SnBaO2S [No. 123], pressurized to 10 GPa by r²SCAN → theoretical band gap 0.0 eV
hexagonal perovskite NiRbCl3 by B3LYP → theoretical band gap 4.0 eV
Cs4NaLiSb2Cl12 [I4/mmm], -2% uniaxial strain along [001] by HSE06@PBE → theoretical band gap 1.8 eV
PtCoFeTi [No. 99] by r²SCAN (remark: doubtful) → theoretical band gap 0.0 eV
CuGaOS [P3m1] by GGA-PBE → theoretical band gap 0.0 eV
NbGaPb2O6 [No. 38] by HSE → theoretical band gap 3.1 eV
ordered Cd0.5Zn0.5S0.5Se0.5 [No. 156], biaxially strained by +2% in the (0001) plane by GW (G₀W₀@PBE) → theoretical band gap 1.9 eV [experiment: Cd0.5Zn0.5S0.5Se0.5 (wurtzite, P63mc): band gap 2.43 eV (film, 300 K, optical transmission)]
Ga2Al2PAs3 [Cm], -1% uniaxial strain along [100] by HSE06@PBE → theoretical band gap 1.8 eV